1. Nb1 Si1 (space group Cmcm, orthorhombic), dilute limit of Cd doping: r2SCAN meta-GGA heat of solution of Cd 1.90 eV, heat of solution of Cd at saturation 1.90 eV, change of volume by one atom of Cd 8.9 Å³
2. platinum dibismuthide (space group P31m, trigonal): r²SCAN+D4 volume 26.2 Å³/atom [experiment: PtBi2 (Pa-3): volume 25.08 Å³/atom (diffraction)]
3. Al3 Co1 Hf2(21-30) surface (space group P63/mmc, hexagonal): r2SCAN meta-GGA surface energy 2.06 J/m2
4. HgBe2Se3 (space group Cmc21), no spin: r2SCAN meta-GGA formation energy -0.69 eV/atom